{"formula": "Hg2Rb2SnTe4", "sg": "No. 12", "xc": "DFT (PBEsol)", "calculated band gap Eg [eV]": 0.21}
{"formula": "AuCuBr6", "sg": "R-3", "xc": "r2SCAN meta-GGA", "remark": "doubtful: the gap is so narrow that the bands may be crossed or inverted", "calculated band gap Eg [eV]": 0.03}
{"formula": "Cl6Cu2Sn", "sg": "No. 146", "case": "+1.5% biaxial strain parallel to (0001)", "xc": "HSE06+D3(BJ)", "calculated band gap Eg [eV]": 2.40}
{"formula": "Mg4ZnCdSe6", "sg": "P1", "xc": "HSE06 hybrid DFT", "calculated band gap Eg [eV]": 3.04}
{"formula": "CuRhS2", "sg": "P-3m1", "xc": "PBEsol0", "calculated band gap Eg [eV]": 1.61}
{"formula": "CdMnTe2", "sg": "No. 25", "xc": "TASK", "remark": "not the ground state", "calculated band gap Eg [eV]": 1.88, "lab value": "CdMnTe2 (alloy, F-43m): band gap = 2.2 eV (293 K, optical absorption edge)"}
{"formula": "MgNbPt2", "sg": "P4/mmm", "xc": "HSE06 hybrid DFT", "calculated band gap Eg [eV]": 0.00}
{"formula": "AsN2SZr4", "sg": "No. 187", "xc": "HSEsol", "calculated band gap Eg [eV]": 0.00}